Simulation summary

With PBEsol, we obtain for B20 NiSi (001) (P2_13, No. 198) (6.7 Å slab) an electron work function of 4.68 eV. In the lab, NiSi (Pnma) shows a work function of 4.82 eV. With HSE06, we obtain for chalcopyrite CuInSe2 (110) (6.1 Å slab) an ionization energy of 5.78 eV. Measurements on CuInSe2 (I-42d) find an ionisation energy of 5.65 eV (single crystal, (011) face, photoelectron spectroscopy). With PBEsol, we obtain for ordered In0.2Ga0.8P (Cm, No. 8) (remark: without LO-TO splitting) a top zone-centre optical mode of 376 1/cm. With r²SCAN, we obtain for a neutral Si interstitial in GeSiCSn (Pm) (24-atom cell, from the pure elements) an E_f of 4.41 eV. With PBEsol, we obtain for MnCoB2 (100) (Pmn2_1, No. 31) (7.5 Å slab) a magnetic moment of 0.52 μB/atom. With LDA, we obtain for an atomically thin sheet of rhombohedral BiI3 (2 ML) a calculated E_g (direct) of 2.352 eV. In experiments on bulk BiI3 (R-3), the smallest direct gap is 1.96 eV (single crystal, spectroscopic ellipsometry). Calculations on neutral antisite indium on the tellurium sublattice (InTe) in InTe (Fm-3m, No. 225) (32 atoms per supercell) with PBEsol yield a density of states within about 0.4 eV of the Fermi energy of 0.392 states/eV per atom. With PBE, we obtain for LaYAl6 (P-6m2, No. 187) an average volume per atom of 21.1 Å^3/atom. Calculations on the (100) surface of ZrTiO4 (Pmn21) (3.9 Å film) with HSE06 yield a calculated E_g (direct) of 5.949 eV. Experiment gives bulk ZrTiO4 (alloy, Pbcn) a band gap of 3.65 eV (diffuse reflectance at room temperature). With rev-vdW-DF2, we obtain for antimony substituting for selenium (SbSe) (site 2 of 3) in TaMoSe3Te (P3m1, No. 156) (8.33% Sb-doped) a unit-cell edge length a of 3.401 Å, a cell parameter along the c axis of 13.49 Å, an average distance from the dopant site to its 3 nearest neighbors of 2.840 Å and a relative change in volume per atom of 0.192 %. With BLYP, we obtain for B1 ZnO (110) (4.6 Å slab) an electron work function of 4.85 eV. Measurements on ZnO (P63mc) find a work function of 4.3 eV (approximate, electron transport layer). Calculations on a neutral Zn vacancy (site 5 of 5) in MgZn5S4Te2 (P3m1) (36-atom cell) with PBE yield a calculated largest eigenvalue gap in the neighborhood of the Fermi level of 0.959 eV and a calculated energy separation between the highest filled and lowest empty states of 0.000 eV.